Calculated properties

1. cubic rubidium germanium triiodide: r²SCAN mean atomic volume 41.7 Å^3/atom [measured: volume 43.07 Å³/atom (diffraction)]
2. Ge2N2O (space group Cmc21): HSEsol calculated smallest direct gap 4.079 eV
3. BaCCo2N (space group Fmmm), +3% biaxial (001) strain at constant perpendicular cell length: GGA-PBE average DOS within approximately ±0.2 eV of the Fermi level 0.590 states/eV per atom, strain energy 37.90 meV/atom, average of the two in-plane principal stresses (tension taken as positive) 10.76 GPa
4. MoN2Zr (space group P-3m1), 25% unlike-species pairs, P-3m1 ordering: SevenNet-l3i5 (machine-learned potential) mean atomic volume 11.4 Å^3/atom